DFT (r2SCAN) gives ordered K₁.₅Rb₀.₅Al₂As₂O in P1 a CBM effective mass of 0.34 m₀.

DFT-PBEsol gives Ru incorporated on the Co sublattice (RuCo) in Rh₄CoAl₅ in P4/mmm (1 in 4) (remark: doubtful) a total magnetization of the cell of 0.195 Bohr magnetons and a maximum spin magnetic moment on a single atom of 0.140 Bohr magnetons.

r2SCAN+D3(BJ) predicts that Au₂AsPO₈ in C2 has a formation energy of -1.15 eV/atom.

DFT (r2SCAN) predicts that Sc₂InS in R3m has an electronic density of states near the Fermi level (within about 0.2 eV) of 0.507 states/eV per atom and an average band velocity magnitude at EF of 3.724 10⁵ m/s.

DFT (LDA) gives the (010) face of Ru₂CuAl₃ in Cmmm (6.2 Å film) (remark: doubtful: it includes the strain energy of another functional's geometry) a specific surface energy of 2.33 J/m^2.

DFT (r2SCAN) gives a (100)-oriented slab of NbPt₆Ni₂ (about 11 Å thick (on the ordered crystal's own axes), with Au for the outermost Pt) a vacuum work function of 4.85 eV.

hybrid DFT (HSE06) gives the (001) face of ScNbGe in P4/nmm (22.1 Å film) (remark: doubtful: it includes the strain energy of another functional's geometry) a specific surface energy of 1.11 J/m^2.

DFT-PBEsol predicts that the (100) surface of MgGa2GeN4 in I-42m (4.6 Å film) has a vacuum work function of 5.71 eV.

hybrid DFT (HSE06) predicts that Sc substituting for Pt (next to 3 Pt and 3 Te) in mitrofanovite Pt3Te4 in R-3m (1 in 12) has a substitution energy of -0.93 eV.

DFT (r2SCAN) predicts that a 2D form of WMoVSe₆ has a maximum spin magnetic moment on a single atom of 0.979 Bohr magnetons.

DFT-PBEsol predicts that a neutral Ru monovacancy (VRu) (12-fold site) in Zr₄Ru₇Si₆ in Im3̄m (34-atom cell, from the pure elements) has a defect formation energy of 1.96 eV.

hybrid DFT (HSE06) predicts that VMoPtNi in Pmmm has an electronic density of states near the Fermi level (within about 0.4 eV) of 0.610 states/eV per atom.

DFT (r2SCAN) predicts that the (101) face of NiAuSn₄ in P4/mmm (7.4 Å film) has an electronic density of states near the Fermi level (within about 0.2 eV) of 0.400 states/eV per atom.

r2SCAN+rVV10 gives ordered Zr₀.₅Ti₀.₅Ni₂Te₃ in Pm an electronic density of states near the Fermi level (within about 0.4 eV) of 0.760 states/eV per atom.

r2SCAN+SOC predicts that Au4Ga3Sn3 in P3m1 has an electronic density of states near the Fermi level (within about 0.4 eV) of 0.325 states/eV per atom.

DFT (r2SCAN) predicts that the (110) face of MgY₂Sc in P4mm (7.4 Å film) has a ⟨dNN⟩ of 3.127 Å, a slab thickness between the outermost nuclei of 5.026 Å and a shortest interatomic contact of 2.957 Å.

hybrid DFT (HSE06) gives the (10-10) surface of Sr2Zn6Ga3 in P-62m (13.3 Å film) a calculated band gap Eg of 0.00 eV.

DFT (r2SCAN) predicts that BaNiSi in P4/nmm has an a-axis length of 4.039 Å, a c of 9.977 Å, a crystallographic density Dx of 4.573 g/cm3, a ⟨dNN⟩ of 2.638 Å and a shortest interatomic contact of 2.277 Å.

DFT (r2SCAN) gives Au₂In₆Sn in P3̄m1 a V/N of 25.7 A^3/atom.

DFT (LDA) predicts that Cd substituting for Al in BiAlO3 in P4mm (1 in 8) (remark: doubtful: the moment doesn't fit the electron count, so bands are partly filled on this k-mesh) has a total magnetization of the cell of 0.501 Bohr magnetons and a maximum spin magnetic moment on a single atom of 0.054 Bohr magnetons.

optB88-vdW gives Mg₆La₃Zn₃AsP₈ in P321 (far pair) (remark: doubtful: it includes the strain energy of another functional's geometry) a defect pairing energy (negative when pairing is favourable) of -0.004 eV.

DFT (r2SCAN) predicts that the (110) face of Zr₄CoPt in P4/mcc (9.1 Å film) has an electronic density of states near the Fermi level (within about 0.2 eV) of 1.023 states/eV per atom.

BLYP gives LaLu3Co2Sn5 in Cm (remark: doubtful: it includes the strain energy of another functional's geometry) a formation energy of -0.30 eV/atom.

hybrid DFT (HSE06) predicts that the (110) face of Hf₂MoRu in P4/mmm (4.6 Å film) (remark: doubtful: it includes the strain energy of another functional's geometry) has a specific surface energy of 2.25 J/m^2.

DFT (r2SCAN) gives As incorporated on the Sn sublattice (AsSn) in SnTe₃ in P4/mmm (1 in 8) a substitution energy of 1.16 eV.

MS-PBEl gives ordered Ta₀.₅Nb₂.₅Cd₂ in Cmmm (remark: doubtful: it includes the strain energy of another functional's geometry) a formation energy of 0.10 eV/atom.

HSE06+D3(BJ) predicts that Se incorporated on the S sublattice (SeS) in AgHS in Aem2 (1 in 8) has a calculated width of the largest electronic gap close to EF of 2.789 eV and a calculated gap between the highest occupied and lowest unoccupied levels of 2.789 eV.

hybrid DFT (HSE06) gives the (100) surface of WPd2 in Immm (6.9 Å film) a vacuum work function of 4.72 eV.

HISS gives the (11-20) surface of Ba2MgAu in R3m (14.2 Å film) an electronic density of states near the Fermi level (within about 0.2 eV) of 0.750 states/eV per atom.

DFT-PBEsol gives tetragonal YNbO₄ a V/N of 12.1 A^3/atom. In experiments on YNbO4 (C2/c), the volume is 12.22 Å³/atom (diffraction).

DFT (LDA) gives neutral interstitial Ca (Caᵢ) in Ca₃Pd₂In₃Ge in P31m (27-atom cell, from the pure elements) (remark: doubtful: it includes the strain energy of another functional's geometry) a defect formation energy of 1.65 eV.

DFT (r2SCAN) predicts that the (010) face of double perovskite Sr₂YTaO₆ (8.8 Å film) has a specific surface energy of 1.26 J/m^2.